First-principles data

[r²SCAN] PbMg2Cl6 [P-31m, #162]: V/N = 25.1 Å³ per atom
[GGA-PBEsol] iron(III) antimonate [I41md, #109], +1.2% (001) biaxial strain: magnetic moment = 0.00 μ_B/atom
[Stillinger-Weber (force field)] Hg2Cd3S5 [Imm2, #44]: V/N = 25.0 Å³ per atom
[EAM (force field)] Ni3Ta2 [P4/nmm, #129], -0.5% (001) biaxial strain (remark: doubtful: it relaxed to a cell whose proportions differ from the given one's by over 8%): strain energy per atom = 0.222 meV per atom, half-trace of the in-plane stress tensor (compression negative) = -0.550 GPa
[r2SCAN+D3(BJ)] C14H10 [P21] (remark: doubtful: two programs disagree under rVV10): length of lattice vector a = 8.380 Å [observed: a = 8.474, b = 6.172, c = 9.48 Å (299 K, X-ray diffraction, on the paper's own axes)]
[GGA-PBEsol] Mn5P3 [I4/mcm, #140]: V/N = 10.9 Å³ per atom
[HSE] Sr2SnBi2 [Immm]: electronic DOS in a window of about ±0.2 eV centered on the Fermi energy = 0.321 states/eV per atom
[GGA-PBEsol] Si4CSn3 [Pmm2]: V/N = 21.5 Å³ per atom